Calculated properties

## Mg3ZrHf2O9 (space group P4/mmm, No. 123)
PBEsol results
formation enthalpy: -2.60 eV/atom

## Hf2MoN3 (space group Immm, No. 71)
r2SCAN results
remark: doubtful: it includes the strain energy of another functional's geometry
formation enthalpy: -1.38 eV/atom

## LaNi3Sn2 (space group P6/mmm)
PET-OMat-S (machine-learned potential) results
formation enthalpy: -0.33 eV/atom

## VFe2Sn (space group Fm-3m)
SevenNet-0 (machine-learned potential) results
remark: not the ground state
formation enthalpy: -0.06 eV/atom

## PbSnBr4 (space group C2/m, No. 12)
rev-vdW-DF2 results
formation enthalpy: -1.07 eV/atom

## Pt4S3Se5 (space group P3m1, No. 156)
rev-vdW-DF2 results
formation enthalpy: -0.40 eV/atom

## Al2B2N3As (space group R3m, No. 160)
LDA results
remark: doubtful: it includes the strain energy of another functional's geometry
formation enthalpy: -1.00 eV/atom

## Zn2SSe (space group Cm, No. 8)
PET-MAD-S 1.6 (machine-learned potential) results
formation enthalpy: -0.94 eV/atom

## WMoSe4 (space group Pm, No. 6)
LDA results
formation enthalpy: -0.53 eV/atom

## ScGaAl2O6 (space group R3)
PBEsol results
remark: doubtful: it includes the strain energy of another functional's geometry
formation enthalpy: -2.93 eV/atom

## HfZrSi2 (space group Pmm2, No. 25)
AM05 results
remark: doubtful: it includes the strain energy of another functional's geometry
formation enthalpy: -0.66 eV/atom

## SnAs2Te4 (space group I-4m2, No. 119)
LDA results
remark: doubtful: it includes the strain energy of another functional's geometry
formation enthalpy: 0.06 eV/atom

## Zr3VS8 (space group P2/m, No. 10)
r²SCAN+rVV10 results
remark: doubtful: it includes the strain energy of another functional's geometry
formation enthalpy: -1.61 eV/atom

## CaCoNbO5 (space group C2/c, No. 15)
PBE+U results
formation enthalpy: -2.62 eV/atom

## Au2V3S6Te (space group P-62m)
rSCAN results
remark: doubtful: it includes the strain energy of another functional's geometry
formation enthalpy: -0.78 eV/atom

## hafnium titanate (HfTiO4) (space group Pmmn, No. 59)
r2SCAN results
formation enthalpy: -3.44 eV/atom
experiment: HfTiO4 (orthorhombic alpha-PbO2 type, disordered, Pbcn): formation enthalpy = -2034 kJ/mol (powder, 298 K, oxide-melt solution calorimetry with tabulated oxide enthalpies)